Calculated properties

Experiment gives WCl6 (R-3) a highest zone-centre phonon of 409 cm⁻¹ (powder, 295 K, FT-Raman). Calculations on WCl6 (space group P-3m1) with r2SCAN+rVV10 (remark: without LO-TO splitting) yield a top optical phonon of 410 cm⁻¹.
Calculations on Fe3PtN (space group Pm-3m) with r2SCAN meta-GGA (remark: without LO-TO splitting) yield a top optical phonon of 673 cm⁻¹.
With r2SCAN meta-GGA, we obtain for brannerite cadmium metavanadate (remark: without LO-TO splitting) a top optical phonon of 918 cm⁻¹.
With r2SCAN meta-GGA, we obtain for lithiowodginite (LiTa3O8) (remark: without LO-TO splitting) a top optical phonon of 913 cm⁻¹.
Calculations on Ba6Ca2RuIr3O18 (space group Cm) with r2SCAN meta-GGA (remark: without LO-TO splitting) yield a top optical phonon of 786 cm⁻¹.
With r2SCAN meta-GGA, we obtain for Sc2Se3 (scandium sesquiselenide) (space group C2/m) (remark: without LO-TO splitting) a top optical phonon of 304 cm⁻¹.
With r2SCAN meta-GGA, we obtain for LiGa(SeO3)2 (space group I-42d) (remark: without LO-TO splitting) a top optical phonon of 853 cm⁻¹.
With r2SCAN+rVV10, we obtain for La4Se5S (space group Immm) (remark: has imaginary modes; without LO-TO splitting) a top optical phonon of 236 cm⁻¹.
Calculations on MgHfN2 (space group I4_1/amd) with r2SCAN meta-GGA (remark: without LO-TO splitting) yield a top optical phonon of 576 cm⁻¹.
Calculations on MgFe2O5 (space group Cmcm) with r2SCAN+U (remark: without LO-TO splitting) yield a top optical phonon of 718 cm⁻¹.
Calculations on Se2O2F2 (space group C2) with r2SCAN+rVV10 (remark: without LO-TO splitting) yield a top optical phonon of 815 cm⁻¹.
With r2SCAN meta-GGA, we obtain for Pd5Cu5B2 (space group F-43m) (remark: without LO-TO splitting) a top optical phonon of 568 cm⁻¹.
Calculations on C5H8LiNO4 (space group P1) with r2SCAN+rVV10 (remark: without LO-TO splitting) yield a top optical phonon of 3223 cm⁻¹.
With r2SCAN meta-GGA, we obtain for Nd2AuP2O (space group C2/m) (remark: has imaginary modes; without LO-TO splitting) a top optical phonon of 445 cm⁻¹.
Calculations on AgNb(AsO4)2 (space group P-3m1) with r2SCAN meta-GGA (remark: has imaginary modes; without LO-TO splitting) yield a top optical phonon of 1028 cm⁻¹.
Calculations on Sr4MnPdO8 (space group Cmmm) with r2SCAN+U (remark: has imaginary modes; without LO-TO splitting) yield a top optical phonon of 769 cm⁻¹.
With r2SCAN+U+rVV10, we obtain for Tl2MnBr4Cl2 (space group I4/mmm) (remark: has imaginary modes; without LO-TO splitting) a top optical phonon of 358 cm⁻¹.
Measurements on LuN (Fm-3m) find a highest zone-centre phonon of 273 cm⁻¹ (film, far-infrared FTIR). Calculations on rocksalt lutetium(III) nitride with r2SCAN meta-GGA (remark: without LO-TO splitting) yield a top optical phonon of 214 cm⁻¹.
With r2SCAN+rVV10, we obtain for C8H10MnN12 (space group P-1) (remark: without LO-TO splitting) a top optical phonon of 3525 cm⁻¹.
Calculations on LiTbP4O12 (space group C2/c) with r2SCAN meta-GGA (remark: without LO-TO splitting) yield a top optical phonon of 1324 cm⁻¹.
With r2SCAN meta-GGA, we obtain for Ag2Cu2O3 (space group I4_1/amd) (remark: without LO-TO splitting) a top optical phonon of 640 cm⁻¹.
Calculations on Ba2H2Se (space group P-3m1) with r2SCAN+rVV10 (remark: without LO-TO splitting) yield a top optical phonon of 768 cm⁻¹.
With r2SCAN meta-GGA, we obtain for La2O2Te (lanthanum oxytelluride) (space group I4/mmm) (remark: without LO-TO splitting) a top optical phonon of 416 cm⁻¹.
With r2SCAN+U, we obtain for FeMoF5 (space group C2/c) (remark: has imaginary modes; without LO-TO splitting) a top optical phonon of 630 cm⁻¹.
With r2SCAN+U, we obtain for Zn2FeV3O8 (space group R-3m) (remark: has imaginary modes; without LO-TO splitting) a top optical phonon of 702 cm⁻¹.
Calculations on WO(SO4)2 (space group P21/c) with r2SCAN+rVV10 (remark: without LO-TO splitting) yield a top optical phonon of 1411 cm⁻¹.
Calculations on Ca2Bi2Se5 (space group P-3m1) with r2SCAN+rVV10 (remark: without LO-TO splitting) yield a top optical phonon of 258 cm⁻¹.
Calculations on Sr4Nb2O9 (space group P6_3/m) with r2SCAN meta-GGA (remark: without LO-TO splitting) yield a top optical phonon of 803 cm⁻¹.
With r2SCAN+U, we obtain for BiMnWO6 (space group Cc) (remark: without LO-TO splitting) a top optical phonon of 819 cm⁻¹.
Calculations on CuGaTeSe (space group I2_12_12_1) with r2SCAN+rVV10 (remark: without LO-TO splitting) yield a top optical phonon of 227 cm⁻¹.
Calculations on chalcopyrite lithium indium ditelluride with r2SCAN+rVV10 (remark: without LO-TO splitting) yield a top optical phonon of 331 cm⁻¹.
When BiB3O6 (C2) is measured, the highest zone-centre phonon is 1484 cm⁻¹ (single crystal, 300 K, polarized infrared reflectivity). With r2SCAN meta-GGA, we obtain for β-BIBO (space group P2_1/c) (remark: without LO-TO splitting) a top optical phonon of 1448 cm⁻¹.